First-principles data

1. Al3Cu2Y in P6/mmm: r2SCAN+SOC atomic volume 16.4 Å^3/atom
2. SnSr2 in Fm-3m, under an applied pressure of 4 GPa: DFT (PBEsol) atomic volume 36.7 Å^3/atom [measured: SnSr2 (Pnma) at ambient pressure: volume 37.94 Å³/atom (diffraction)]
3. In2Ti4CO in P-3m1: SOGGA E_f -1.10 eV per atom
4. Zn2ScSbS3O3 in P1: AM05 directionally averaged hole effective mass (harmonic mean) 1.321 mₑ
5. NbMg3SbO8 in R3m: r2SCAN+D3(BJ) conduction-band effective mass 0.41 mₑ
6. Nb3CN2 in Amm2: DFT-LDA mean density of states in a window of roughly ±0.4 eV centred on E_F 0.288 states/eV per atom
7. cubic AlP: DFT (PBEsol) (remark: without LO-TO splitting) highest optical phonon frequency at Γ 434 cm⁻¹ [measured: zone-centre TO phonon 54.62 meV (zincblende, 300 K)]
8. ZnCaSrAs2 in Cmc2_1, (100) in-plane biaxial strain of -0.8%: DFT (PBEsol) strain energy per atom 0.853 meV/atom, average in-plane normal stress (+ tensile, − compressive) -0.710 GPa
9. SnSe in P6_3mc: hybrid DFT (HSE06) computed minimum direct band gap 0.292 eV [measured: SnSe (orthorhombic (GeS-type, Pnma)): smallest direct gap 1.07 eV (single crystal, 20 K, photoreflectance)]
10. Sc3VO4Br4 in Fmm2, at 3 GPa: vdW-DF largest on-site spin moment 1.864 Bohr magnetons
11. PtPdSr2Sb2 in Pc, same cell size and shape as Sr2PdPtAs2: r2SCAN+D3(BJ)-ATM mean density of states in a window of roughly ±0.4 eV centred on E_F 0.365 states/eV per atom
12. Al2Sc3YN6 in P2/m: SevenNet-0+D3(BJ) (machine-learned potential) atomic volume 11.0 Å^3/atom
13. AlGaZn2Li in I-4m2: DFT (r2SCAN) unit-cell parameter a 3.802 Å, c-axis length 12.00 Å, theoretical density 4.487 g/cm3, mean nearest-neighbour distance 2.593 Å
14. PdAu2In2 in P-3m1: DFT (PBEsol) E_f -0.22 eV per atom
15. AlNbMn in P6_3/mmc, same cell size and shape as TiNbAl: TM (remark: doubtful) mean density of states in a window of roughly ±0.2 eV centred on E_F 0.696 states/eV per atom
16. Au4Pd4Ge in I4/mmm: HSE12s elastic constant C33 126.7 GPa, elastic constant C44 33.55 GPa, VRH Poisson's ratio 0.407, polycrystalline longitudinal sound velocity 3.186 km/s, isotropic aggregate V_S 1.260 km/s, Debye characteristic temperature from elastic data 167.5 K
17. Al4GaInN6 in Cm: vdW-DF-cx (remark: doubtful: it includes the strain energy of another functional's geometry) E_f -1.22 eV per atom
18. L12 Ni3Cr, +2% axial strain along [001] at fixed cross-section: DFT (PBEsol) mean density of states in a window of roughly ±0.2 eV centred on E_F 1.153 states/eV per atom, avg. Fermi velocity v_F 2.044 10⁵ m/s, spin polarization near E_F 78.81 %, largest on-site spin moment 2.063 Bohr magnetons, strain energy per atom 4.368 meV/atom, σ_uniaxial (tensile > 0) 6.244 GPa
19. Ni2MnSc in P4/mmm: optPBE-vdW mean density of states in a window of roughly ±0.4 eV centred on E_F 0.726 states/eV per atom, spin polarization near E_F -59.84 %, largest on-site spin moment 3.413 Bohr magnetons
20. Al3Ga4InSb8 in R3m: PET-OMat-S (machine-learned potential) atomic volume 30.9 Å^3/atom
21. TiS in P-62m: GFN1-xTB (tight binding) (remark: doubtful: it relaxed to a cell whose proportions differ from the given one's by over 8%; without LO-TO splitting) highest optical phonon frequency at Γ 303 cm⁻¹
22. CsNdO2 in R-3m: SevenNet-l3i5 (machine-learned potential) incompressibility 71 GPa
23. LuAgSSe in R-3m, -1.5% biaxial strain in the (11-20) plane: DFT (PBEsol) (remark: without LO-TO splitting) highest optical phonon frequency at Γ 301 cm⁻¹
24. open-framework Si (Si24), under +3.38% shear between [010] and [001]: RS-DDH computed energy gap 0.89 eV [measured: unstrained Si (Si24, Cmcm): band gap 1.35 eV (quasi-direct)]